DFT results

| compound | space group | case | method | cell volume per atom [Å³ per atom] | lab value |
|---|---|---|---|---|---|
| FeCu4S4 | I-42m | - | MACE-MPA-0 (machine-learned potential) | 17 | - |
| Ag2CO3 (disilver carbonate) | P21/m | pressurized to 10 GPa | LDA | 10 | Ag2CO3 (P21/m) at ambient pressure: volume 12.57 Å³/atom (diffraction) |
| Zn3S2Se | Pmn21 | - | PET-OMAD-S (machine-learned potential) | 20 | - |
| Ti2MoPd3Ge3 | Amm2 | - | PET-OMAD-S (machine-learned potential) | 15 | - |